DFT results

cubic Co$_{2}$NbGe (space group Fm$\bar{3}$m, No. 225) by MACE-MPA-0 (machine-learned potential) (remark: without LO-TO splitting) => ω$_{max}$(Γ) 197 cm⁻¹
orthorhombic ZrBi$_{2}$Cu$_{2}$O$_{4}$SeS (space group Cmcm, No. 63) by HSE06 hybrid DFT => calculated direct gap E$_{g}$,dir 1.587 eV
K2SF2Cl4 (space group I4/mmm), on the lattice of K2SeF2Cl4 by r2SCAN meta-GGA => calculated band gap E$_{g}$ 2.12 eV
monoclinic ZnCu$_{2}$SiSSe$_{3}$ (space group Cm, No. 8), Cm-ordered, unlike-pair fraction 67% by DFT (PBEsol) => calculated band gap E$_{g}$ 0.56 eV
monoclinic ordered ScSbS$_{1.5}$Te$_{1.5}$ (space group P2/m, No. 10) by r²SCAN+D3(BJ) => average Sc-site bond length (6 nearest neighbors) 2.763 Å
orthorhombic Pd$_{3}$Co$_{5}$ (space group Pmm2, No. 25) by DFT (PBEsol) => calculated band gap E$_{g}$ 0.00 eV
tetragonal CdNa$_{2}$SiS$_{4}$ (space group I$\bar{4}$2m, No. 121) by r2SCAN meta-GGA => formation energy -1.05 eV atom⁻¹
orthorhombic Lu$_{2}$O$_{3}$ (space group Cmcm, No. 63), -2% (010) biaxial strain by PET-MAD-S 1.6+D3(BJ) (machine-learned potential) => mean atomic volume 12.0 Å3/atom [measured: unstrained Lu2O3 (I213): volume = 13.94 Å³/atom (diffraction)]
trigonal ReCl$_{6}$ (space group P$\bar{3}$1m, No. 162), -1% (0001) biaxial strain by rev-vdW-DF2 => mean atomic volume 23.2 Å3/atom
TaNbMo8 (space group P4/m) by r2SCAN meta-GGA => calculated band gap E$_{g}$ 0.00 eV
L12 TiPt3 (space group Pm-3m) by AM05 (remark: doubtful) => near-Fermi-level density of states (DOS, window half-width ≈ 0.2 eV) 0.433 states/eV per atom, average Fermi velocity 2.437 10⁵ m/s
delafossite InAgO$_{2}$ by HSE06 hybrid DFT => lattice parameter along the a axis 3.300 Å, length of lattice vector c 18.90 Å, mass density 7.115 g/cm3, mean nearest-neighbour distance 2.108 Å, smallest first-neighbour distance of indium 2.184 Å, longest In bond length in the first coordination shell 2.184 Å [measured: a = 3.277, c = 18.887 Å (3-layer polytype, powder XRD)]
monoclinic MoBa$_{3}$Se$_{6}$ (space group C2/m, No. 12) by DFT-LDA => near-Fermi-level density of states (DOS, window half-width ≈ 0.2 eV) 0.404 states/eV per atom
orthorhombic Au$_{5}$PtRhFe (space group Pmm2, No. 25) by PBEsol+DMFT => largest persistent d-electron local moment in the paramagnet 2.852 Bohr magnetons, largest equal-time local magnetic moment of any d shell 2.967 Bohr magnetons
AgCu4CoSn2 (space group Pmm2), +1% biaxial strain in the (010) plane by optPBE-vdW => direction-averaged in-plane stress σ$_{ip}$ (positive for tension) 1.465 GPa
monoclinic C$_{7}$H$_{6}$Cl$_{4}$N$_{2}$O$_{2}$ (space group Cc, No. 9) by rVV10 => mean atomic volume 12.8 Å3/atom [measured: volume = 13.28 Å³/atom (295 K, diffraction)]